{"formula": "monoclinic Ba3Ga4Ge2", "sg": "C2/m, #12", "case": "(001) plane strained biaxially by +0.75%", "xc": "MACE-MPA-0 (machine-learned potential)", "total energy per atom referenced to zero strain [meV/atom]": 0.790, "avg. in-plane stress (+ = tension) [GPa]": 0.587}
{"formula": "RhPdO2 delafossite", "xc": "GGA-PBEsol", "mean density of states in a window of roughly ±0.2 eV centred on EF [states/eV per atom]": 0.167, "average Fermi velocity [10⁵ m/s]": 5.255}
{"formula": "trigonal PdPt6Au2In3", "sg": "P3m1, #156", "xc": "MACE-MPA-0 (machine-learned potential)", "V/N [Å³/atom]": 17.3}
{"formula": "monoclinic Ba2LaTaO6", "sg": "C2/m, #12", "xc": "r²SCAN", "lattice parameter a [Å]": 10.53, "unit-cell edge length b [Å]": 6.094, "lattice parameter c [Å]": 6.168, "ρ_calc [g/cm3]": 7.083, "mean distance to the closest neighbouring atom [Å]": 2.182, "angle β between the conventional lattice vectors a and c [deg]": 125.2}
{"formula": "monoclinic CsIn5S8", "sg": "C2/m, #12", "xc": "HSE06", "remark": "doubtful: it includes the strain energy of another functional's geometry", "formation enthalpy [eV per atom]": -0.78}
{"formula": "monoclinic PbGeBr4", "sg": "P2/m, #10", "xc": "r2SCAN+rVV10", "me* [m_0]": 0.39}
{"formula": "Sc6In2N", "sg": "Fm-3m", "xc": "GGA-PBEsol", "lattice parameter a [Å]": 8.909, "ρ_calc [g/cm3]": 4.822, "mean distance to the closest neighbouring atom [Å]": 2.391}
{"formula": "cubic perovskite BaBiO3", "case": "at p = 2 GPa", "xc": "r²SCAN", "V/N [Å³/atom]": 16.5, "expt.": "BaBiO3 (C2/m) at ambient pressure: volume 16.35 Å³/atom (diffraction)"}
{"formula": "orthorhombic PdFeCoNi", "sg": "Pmmm, #47", "case": "at p = 3 GPa", "xc": "GGA-PBEsol", "V/N [Å³/atom]": 11.5}
{"formula": "trigonal CsNa2Cl3", "sg": "P-3m1, #164", "xc": "HSE06", "calculated lowest direct bandgap [eV]": 5.905, "mh* (harmonic average over directions) [m_0]": 1.403, "modulus of rigidity (Hill average) [GPa]": 10.36, "Young's modulus (Voigt–Reuss–Hill average) [GPa]": 26.37, "C11 [GPa]": 28.88, "C12 [GPa]": 12.49}
{"formula": "trigonal Ca3Mg2Li2P4", "sg": "P-3m1, #164", "xc": "GW (G₀W₀@HSE06)", "lowest photon energy hν with α ≥ 10 μm⁻¹ [eV]": 3.600, "reflectivity at 589 nm [%]": 21.39, "589 nm refractive index": 2.721, "extinction coefficient k at 589 nm": 0.000, "193 nm refractive index": 2.366, "extinction coefficient k at 193 nm": 1.991}
{"formula": "tetragonal TaW7", "sg": "I4/mmm, #139", "xc": "PET-MAD-S 1.6 (machine-learned potential)", "formation enthalpy [eV per atom]": -0.04}
{"formula": "Ba4NiSbO8", "sg": "Cmmm", "xc": "r²SCAN", "lattice parameter a [Å]": 5.767, "unit-cell edge length b [Å]": 13.10, "lattice parameter c [Å]": 5.755, "ρ_calc [g/cm3]": 6.554, "mean distance to the closest neighbouring atom [Å]": 2.184}
{"formula": "GdPt3Ge", "sg": "P4mm", "xc": "HISS", "remark": "without LO-TO splitting", "highest-frequency Γ mode without LO–TO splitting [cm-1]": 305}
{"formula": "Sn2HfF8", "sg": "C2/m", "case": "-1.5% biaxial strain in the (001) plane", "xc": "HSE06", "calculated lowest direct bandgap [eV]": 5.098}
{"formula": "Kr", "sg": "Fm-3m", "xc": "r2SCAN+D3(BJ)", "me* [m_0]": 0.47, "expt.": "Kr (solid, Fm-3m): electron mass 0.5 m_e (from Wannier series of methyl iodide impurity, impurity absorption spectra)"}
{"formula": "monoclinic Al2Si2O7", "sg": "P2_1/c, #14", "xc": "MACE-MPA-0 (machine-learned potential)", "V/N [Å³/atom]": 10.8}
{"formula": "Hf3TiO8", "sg": "Cmmm", "case": "on the lattice of Hf3ZrO8", "xc": "r²SCAN", "calculated energy gap [eV]": 1.94}
{"formula": "tetragonal FeAlSn", "sg": "I4mm, #107", "xc": "SOGGA11", "magnetization M [μB/atom]": 0.33}
{"formula": "tetragonal Co4Fe2PtNi3", "sg": "P4mm, #99", "xc": "MACE-MPA-0 (machine-learned potential)", "remark": "doubtful: it relaxed to a cell whose proportions differ from the given one's by over 8%; without LO-TO splitting", "highest-frequency Γ mode without LO–TO splitting [cm-1]": 234}
{"formula": "tetragonal VCo4Ge6", "sg": "I-42m, #121", "xc": "GGA-PBEsol", "magnetization M [μB/atom]": 0.27}
{"formula": "hexagonal NiWAs2", "sg": "P6_3/mmc, #194", "xc": "PET-OMat-S (machine-learned potential)", "V/N [Å³/atom]": 15.6}
{"formula": "B1 ZnS", "case": "(001) plane strained biaxially by -1.6%", "xc": "r²SCAN", "V/N [Å³/atom]": 16.0, "expt.": "unstrained ZnS (16-layer polytype, P63mc): volume 19.78 Å³/atom (diffraction)"}
{"formula": "YNi2In", "sg": "P63/mmc", "xc": "MACE-MPA-0 (machine-learned potential)", "modulus of rigidity (Hill average) [GPa]": 34.95, "Young's modulus (Voigt–Reuss–Hill average) [GPa]": 90.74, "C11 [GPa]": 137.3, "C12 [GPa]": 75.72, "C13 [GPa]": 45.08, "C33 [GPa]": 93.47}